First-principles data

r2SCAN+rVV10 run on manganese gallium germanide (Mn₂GaGe) (space group I4mm, tetragonal) finished: net magnetic moment = 1.66 μB per atom
GGA-PBEsol run on β-MnNi, +4.5% uniaxial strain along [001], other dimensions held finished: net magnetic moment = 2.19 μB per atom
WC run on quaternary Heusler CoMnNiSn (space group F4̄3m, cubic) finished: net magnetic moment = 1.19 μB per atom [expt.: saturation moment per atom = 1.2 μB (5 K, magnetisation isotherm to 50 kOe)]
DFT-LDA run on L12 Fe3Pt (space group Pm-3m), +3% biaxial strain in the (111) plane finished: net magnetic moment = 2.07 μB per atom [expt.: unstrained Fe3Pt (Cu3Au type, Pm-3m): saturation moment per atom = 2.24 μB (0 K, ordered state)]
HSE12s run on strontium ruthenium indium oxide (Sr₂RuInO₆) (space group Fm3̄m, cubic) (remark: not the ground state) finished: net magnetic moment = 0.30 μB per atom
HISS run on manganese zinc oxide (Mn₃ZnO₄) (space group P4̄3m, cubic) (remark: not the ground state) finished: net magnetic moment = 1.88 μB per atom
r2SCAN+rVV10 run on L12 CrPd₃, +4.5% shear strain between [110] and [001] (remark: not the ground state) finished: net magnetic moment = 0.79 μB per atom
r²SCAN run on Co4Ga3Ge (space group P4/mmm) finished: net magnetic moment = 0.30 μB per atom
GGA-PBEsol run on Ti-Fe-Co-Au compound TiFe₂Co₂Au (space group Imm2, orthorhombic) (remark: doubtful) finished: net magnetic moment = 0.99 μB per atom
HSE run on GdVO4 (space group P4/nbm), -3% uniaxial strain along [110] finished: net magnetic moment = 1.17 μB per atom
DFT-LDA run on Mn-Cu-Al compound MnCuAl₂ (space group P4/mmm, tetragonal) finished: net magnetic moment = 0.53 μB per atom
GGA-PBEsol run on CoO (space group P42/mmc), on the lattice of CrO finished: net magnetic moment = 0.53 μB per atom
HSE run on strontium manganese oxide (Sr₂MnO₃) (space group Immm, orthorhombic), on the lattice of Sr2CuO3 finished: net magnetic moment = 0.61 μB per atom
GGA-PBEsol run on Y-Co-Ga compound YCo₄Ga (space group F4̄3m, cubic) finished: net magnetic moment = 0.66 μB per atom [expt.: YCo4Ga (alloy, P6/mmm): saturation moment per atom = 0.7167 μB (4 K, magnetisation to 9 T)]
rev-vdW-DF2 run on HfCoPt2 (space group P4/mmm) finished: net magnetic moment = 0.21 μB per atom
TPSS run on hcp Ni (space group P63/mmc) finished: net magnetic moment = 0.61 μB per atom [expt.: Ni (Fm-3m): saturation moment per atom = 0.6 μB (bulk value)]